Calculated properties

compound; symmetry; system; expt.; theory; remark; result
CuZr; Pm-3m; -1.5% biaxial strain in the (111) plane; -; EAM (force field); -; volume per atom 16.4 Å³ per atom
SrMg4Al; P-6m2; -; -; DFT-LDA; -; ΔH_f 0.03 eV per atom
Ga3Al2SbAs4; R3m; -; -; MACE-MPA-0 (machine-learned potential); -; B_0 64 GPa
SnSi3; R3m; -; -; SevenNet-0 (machine-learned potential); -; "arithmetic mean of the Voigt and Reuss shear moduli 25.89 GPa; polycrystalline Young's modulus (Hill) 68.24 GPa; elastic tensor component C11 104.9 GPa; elastic tensor component C12 46.72 GPa; elastic tensor component C13 40.75 GPa; elastic tensor component C33 96.11 GPa"
Ba2TiVS6; P-3m1; under biaxial strain of +2% in the (0001) plane, other dimensions fixed; -; GGA-PBEsol; -; max. atomic spin moment m_s 0.261 μ_B
Sr3ZrSn2O9; P4/mmm; -; -; GGA-PBE; -; volume per atom 14.3 Å³ per atom
MnMg2In; Fm-3m; -; -; MACE-MPA-0 (machine-learned potential); -; minimum optical phonon frequency ω_min at the Γ point (imaginary modes negative) 63.35 1/cm
Fe2CoNi; P4mm; -; -; MEAM (force field); -; minimum optical phonon frequency ω_min at the Γ point (imaginary modes negative) 74.37 1/cm
PdCoOS; R3m; -; -; r²SCAN; -; Fermi-surface average of v_F 4.244 10⁵ m/s
PtNi7; C2/m; -; -; DFT-LDA; doubtful: it includes the strain energy of another functional's geometry; ΔH_f -0.01 eV per atom
15R-carborundum; -; -; SiC (6H, P63mc): hole mass = 1 m_e (p-type, Hall measurements); GFN1-xTB (tight binding); -; hole effective mass m_h* harmonically averaged over directions 1.035 m_e
ZrPN3; Amm2; -; -; GGA-PBEsol; without LO-TO splitting; ω_max(Γ) 1084 1/cm
nickel; -; -; ordered moment = 0.62 μB (for Ni, neutron scattering); DFT-LDA; -; "Fermi-level density of states 1.731 states/eV per atom; Fermi-surface average of v_F 2.843 10⁵ m/s; near-E_F spin polarization -80.56 %; max. atomic spin moment m_s 0.634 μ_B"
Ga4Te2SeS; P3m1; under uniaxial strain of -2.4% in the [11-20] direction, other dimensions fixed; -; PBE+D3(BJ); -; "ΔE vs. the undeformed cell 4.380 meV/atom; stress along the uniaxial loading direction (positive for tension) -2.147 GPa"
Mn2FeCo; P4/mmm; -; -; optB88-vdW; -; ΔH_f 0.04 eV per atom
Ga2PAs; R3m; constrained to the In2PAs lattice; -; PET-OMat-S (machine-learned potential); -; "arithmetic mean of the Voigt and Reuss shear moduli 29.77 GPa; polycrystalline Young's modulus (Hill) 56.59 GPa; elastic tensor component C11 57.41 GPa; elastic tensor component C12 -1.84 GPa; elastic tensor component C13 -4.38 GPa; elastic tensor component C33 60.84 GPa"
InGaS2; I222; -; -; r²SCAN; -; "density 4.400 g/cm^3; mean nearest-neighbour (NN) spacing 2.540 Å; a-axis length 6.321 Å; lattice parameter b 7.675 Å; c lattice constant 7.738 Å; S-site bond length averaged over the 2 nearest neighbours 2.394 Å"
trisilver arsenide; Pm-3m; -; -; DFT-LDA; -; density of states N(E) averaged over approximately E_F ± 0.2 eV 0.303 states/eV per atom
Ba3Hf2SnO9; P-3m1; -; -; GGA-PBE; -; hole effective mass m_h* harmonically averaged over directions 1.131 m_e
silicon dioxide; Ima2; +1% (001) biaxial strain; unstrained SiO2 (phase not stated): band gap = 9.0 eV (300 K); WC; -; theoretical energy band gap 6.47 eV
TiBiSc2O6; R3; -; -; CHGNet 0.3.0 (machine-learned potential); -; "arithmetic mean of the Voigt and Reuss shear moduli 34.40 GPa; polycrystalline Young's modulus (Hill) 94.53 GPa; elastic tensor component C11 182.0 GPa; elastic tensor component C12 116.3 GPa; elastic tensor component C13 97.88 GPa; elastic tensor component C33 149.2 GPa"
Pt8GeSi7; Cm; -; -; MACE-MPA-0 (machine-learned potential); -; minimum optical phonon frequency ω_min at the Γ point (imaginary modes negative) 19.47 1/cm
BCTSe; Ama2; -2.4% (100) biaxial strain; "BaCu2SnSe4 (Ama2): a = 11.121, b = 11.237, c = 6.753 Å (298 K, diffraction, on the paper's own axes); unstrained BaCu2SnSe4 (orthorhombic, Ama2): density = 5.555 g/cm³ (calculated from X-ray cell)"; GGA-PBE; -; "a-axis length 11.41 Å; lattice parameter b 11.15 Å; c lattice constant 6.684 Å; density 5.460 g/cm^3; mean nearest-neighbour (NN) spacing 2.568 Å; shortest bond length from Se to its first coordination sphere 2.428 Å"
ZrMoN2; P-6m2; -; -; PET-OMAD-S (machine-learned potential); -; "arithmetic mean of the Voigt and Reuss shear moduli 118.4 GPa; polycrystalline Young's modulus (Hill) 310.8 GPa; elastic tensor component C11 419.4 GPa; elastic tensor component C12 195.4 GPa; elastic tensor component C13 208.3 GPa; elastic tensor component C33 428.7 GPa"
InGa2P3; P3m1; -; -; GGA-PBEsol; -; volume per atom 21.8 Å³ per atom
RhCo; R-3m; +3% (0001) biaxial strain; -; WC; -; "density of states N(E) averaged over approximately E_F ± 0.2 eV 1.576 states/eV per atom; Fermi-surface average of v_F 3.313 10⁵ m/s; near-E_F spin polarization -32.06 %; max. atomic spin moment m_s 1.915 μ_B"
Ga3Al3P5As; Pmm2; -; -; MACE-MPA-0 (machine-learned potential); -; ΔH_f -0.51 eV per atom
Zr3MoC4; C2/m; -; -; r²SCAN; -; density of states N(E) averaged over approximately E_F ± 0.2 eV 0.347 states/eV per atom
Cd2SnSiO6; R3; -; -; r²SCAN; -; theoretical energy band gap 2.32 eV
vacancy-ordered double perovskite cesium hexabromotellurate; -; -; volume = 35.85 Å³/atom (diffraction); GGA-PBEsol; -; volume per atom 35.7 Å³ per atom
K2PtH4; I4/mmm; [100] axis strained uniaxially by -0.8%; -; HSE06@PBE; -; theoretical smallest direct gap 3.855 eV
WMoSe4; Pmma; -; -; GFN1-xTB (tight binding); -; volume per atom 19.3 Å³ per atom